Calculated properties

Ga<sub>2</sub>IrSc in Cmcm, under an applied pressure of 4.5 GPa
functional: hybrid DFT (HSE06)
remark: without LO-TO splitting
highest optical phonon frequency at Γ: 247 cm^-1

GaTa<sub>3</sub> in P4/mmm
functional: hybrid DFT (HSE06)
remark: without LO-TO splitting
highest optical phonon frequency at Γ: 204 cm^-1

Nb<sub>2</sub>SrBaO<sub>6</sub> in Fm-3m, under an applied pressure of 7.5 GPa
functional: DFT (r2SCAN)
remark: without LO-TO splitting
highest optical phonon frequency at Γ: 773 cm^-1

MgCd<sub>5</sub>S<sub>4</sub>Te<sub>2</sub> in P3m1
functional: MACE-MPA-0 (machine-learned potential)
remark: without LO-TO splitting
highest optical phonon frequency at Γ: 310 cm^-1

monoclinic Y2O3 in C2/m, +2.25% uniaxial strain along [100]
functional: SevenNet-0+D3(BJ) (machine-learned potential)
remark: without LO-TO splitting
highest optical phonon frequency at Γ: 591 cm^-1
lab value: unstrained Y2O3 (Ia-3): highest zone-centre phonon 592 cm⁻¹ (powder, Raman)

CdPb<sub>2</sub>I<sub>6</sub> in P-31m, under an applied pressure of 1.5 GPa
functional: HSE06+D3
remark: without LO-TO splitting
highest optical phonon frequency at Γ: 125 cm^-1

CuBa<sub>2</sub> in I4/mmm
functional: HISS
remark: without LO-TO splitting
highest optical phonon frequency at Γ: 94 cm^-1

PbSiGe<sub>2</sub> in C2/m, +3% axial strain along [010] at fixed cross-section
functional: DFT (r2SCAN)
remark: without LO-TO splitting
highest optical phonon frequency at Γ: 363 cm^-1

Sn<sub>2</sub>Ge<sub>3</sub>C in P3m1, +2.4% equibiaxial strain in (10-10)
functional: DFT (r2SCAN)
remark: without LO-TO splitting
highest optical phonon frequency at Γ: 568 cm^-1

CaRb<sub>2</sub>F<sub>4</sub> in I4/mmm
functional: DFT (r2SCAN)
remark: without LO-TO splitting
highest optical phonon frequency at Γ: 441 cm^-1

Cd2OTe in I-42d
functional: DFT (PBEsol)
remark: without LO-TO splitting
highest optical phonon frequency at Γ: 407 cm^-1

IrY<sub>2</sub>Si in Amm2, under uniaxial strain of -2% in the [001] direction
functional: hybrid DFT (HSE06)
remark: without LO-TO splitting
highest optical phonon frequency at Γ: 338 cm^-1

PtNb in P4/mmm
functional: HISS
remark: without LO-TO splitting
highest optical phonon frequency at Γ: 201 cm^-1

Ta<sub>2</sub>SrS<sub>5</sub>O in Cm, under uniaxial strain of +2% in the [001] direction
functional: DFT (r2SCAN)
remark: without LO-TO splitting
highest optical phonon frequency at Γ: 554 cm^-1

In2GeS in I-42d
functional: optB88-vdW
remark: without LO-TO splitting
highest optical phonon frequency at Γ: 227 cm^-1

SnBr2 in C2/m
functional: rVV10
remark: without LO-TO splitting
highest optical phonon frequency at Γ: 153 cm^-1

Ge<sub>2</sub>Sn<sub>5</sub>Si in Cmm2, +3% equibiaxial strain in (001)
functional: DFT (r2SCAN)
remark: without LO-TO splitting
highest optical phonon frequency at Γ: 324 cm^-1

KAuS in Cmcm
functional: DFT (PBEsol)
remark: without LO-TO splitting
highest optical phonon frequency at Γ: 333 cm^-1

RbSiH<sub>3</sub> in P2<sub>1</sub>/m
functional: DFT (PBEsol)
remark: without LO-TO splitting
highest optical phonon frequency at Γ: 1867 cm^-1

Y<sub>3</sub>SbTe<sub>2</sub> in Immm
functional: DFT (PBEsol)
remark: without LO-TO splitting
highest optical phonon frequency at Γ: 186 cm^-1

InCu<sub>6</sub>Cd in P-6m2
functional: DFT (PBEsol)
remark: without LO-TO splitting
highest optical phonon frequency at Γ: 221 cm^-1

Rb3LaCl6 in C2/m
functional: DFT (r2SCAN)
remark: without LO-TO splitting
highest optical phonon frequency at Γ: 251 cm^-1

Sn<sub>3</sub>S<sub>4</sub>Te<sub>2</sub> in P-3m1
functional: rVV10
remark: without LO-TO splitting
highest optical phonon frequency at Γ: 291 cm^-1

Al<sub>3</sub>GaN<sub>2</sub>P<sub>2</sub> in P3m1
functional: DFT (PBEsol)
remark: without LO-TO splitting
highest optical phonon frequency at Γ: 687 cm^-1